How well do first-principles methods describe C7H6AuCl3N2 (Cc)?

### Volume
| source | value | notes |
|---|---|---|
| r2SCAN+rVV10 | 13.27 Å³/atom | calculated |
| expt. | 13.39 Å³/atom | 110 K, diffraction |